crystal  symmetry  case  experiment  theory  remark  result
BN: monolayer hexagonal BN with 1 O added, and 2 B and 1 N removed, structure 2af4b7  -  -  -  r2SCAN  -  energy difference ΔE with respect to the starting configuration -0.87 eV
Cu2ZrSn  P63/mmc  (11-20) surface  -  r2SCAN  -  molecular CH₄ adsorption energy (DFT, r2SCAN) -0.27 eV
IrCu7  Fm-3m  -  -  r2SCAN  -  average volume per atom 12 Å³/atom
Rh₂GeSb  P2₁/c  -  -  r2SCAN  -  magnetic moment per atom 0.0 μ_B/atom
Mg₃Al₂O₆  C2/m  -  -  HSE06  -  theoretical energy gap 6.9 eV
NbRh  Pmma  -  -  PBE  -  formation energy per atom -0.4 eV per atom
CuI  R3m  -  CuI (F-43m): formation enthalpy = -68.2 kJ/mol, or -0.353 eV/atom (298 K)  r2SCAN  -  formation energy per atom -0.2 eV per atom
Ca2NiPt  Pm-3m  -  -  r2SCAN  -  formation energy per atom -0.4 eV per atom
ZnO grown at 1300 °C and anion share 1 with Li and Bi doping concentrations of 10^20 and 10^16 cm⁻³  -  -  -  Ours   (r²SCAN)  -  position of the Fermi level at room temperature 0.0654 eV; log₁₀ of the solubility C_sol in cm⁻³ 21.14; supersaturation of the dopant -0.419 eV
AuCu3-type LaSn₃  -  -  volume = 27.17 Å³/atom (diffraction)  PBE  -  average volume per atom 28 Å³/atom
FeCoAs  P-62m  -  -  r2SCAN  -  formation energy per atom 0.0 eV per atom
Hg₃MoO₆  C2  -  -  r²SCAN+rVV10  -  average volume per atom 15 Å³/atom
BaGa2H2  P-3m1  -  -  r²SCAN+rVV10  -  formation energy per atom -0.6 eV per atom
PaOS  P4/nmm  (001) facet  -  PBE  -  WF 4.3 eV
SrHgO₂  R3̄m  -  -  DD-r²SCANH with spin-orbit coupling  -  theoretical energy gap 5.2 eV
Mg₃Pd₂Au  Cmmm  -  -  r2SCAN  -  formation energy per atom -0.7 eV per atom
PdBi  P6₃/mmc  (101̄2) facet  -  PBE  -  surface energy γ 0.7 J/m2
RhCu₂Be₂  P2/m  -  -  r2SCAN  -  formation energy per atom -0.3 eV per atom
Ag₂Au₃S₅  C2/m  -  -  HSE06  -  theoretical smallest direct band-gap energy E_g,dir 1.74 eV; theoretical band gap including spin-orbit coupling 0.89 eV
Zr₃Ni  Cmcm  (011) facet, no spin  -  r2SCAN  -  surface energy γ 1.8 J/m2
Sr₈Mn₈O₂₁  P2/m  -  -  r²SCANh  -  average volume per atom 12 Å³/atom
beta-Ta₂N  -  (112̄1) facet  -  r2SCAN  -  surface energy γ 2.5 J/m2
diamond NV⁻ (side Si, strain ε = (0, 0, +1)%, ¹³C abundance 0.8%, ²⁹Si abundance 7%)  -  -  -  VASP (PBE) and PyCCE  -  isotropic ¹³C HFCC at C1 105 MHz; number of nuclear memories per center 0.285; inhomogeneous spin coherence time 2.95 µs
TlPO3  P21/c  -  -  HSE06  -  theoretical smallest direct band-gap energy E_g,dir 5.27 eV
defect chalcopyrite ZnGa₂Te₄  I4̄  (102) facet, against: TiO2  -  band alignment in G0W0 (on r²SCAN's bands)  -  G0W0 valence band offset (hole barrier) from rutile TiO₂ -1.94 eV; minimum band offset relative to rutile TiO₂ (G0W0) -1.94 eV
CrB-type NiB  -  -  formation enthalpy = -46.4 kJ/mol (orthorhombic, 298 K)  PBE  -  formation energy per atom -0.2 eV per atom
Ba₂ZnGe₂O₇  P4̄2₁m  -  -  r²SCAN+U, scaled to measurement  -  Mn²⁺ emission energy (r2SCAN+U) 2.34 eV
Ag₂TaSbO₆  R3̄  (21̄1̄3) facet  -  r²SCAN+rVV10  may be polar  surface energy γ 1.5 J/m2
LiBiO₂  C2/c  -  -  r²SCAN+D4  -  density 7.17 g/cc; energy above the lowest-energy combination of other phases -20 meV per atom
Ti₂N₂S  P3̄m1  -  -  r2SCAN  -  formation energy per atom -1.6 eV per atom
Cu₃PS₄  P6₃mc  -  -  r²SCAN+rVV10  -  formation energy per atom -0.4 eV per atom
silicon (dopant: gallium, concentration: 10^19.15 atoms/cm³, growth temperature: 700 °C)  -  -  -  VASP (PBEsol with hybrid band edges)  -  log10 of the hole concentration in cm⁻³ 19.15; log10 of the compensating charge density in e/cm³ 13.66; supersaturation of the dopant 0.0950 eV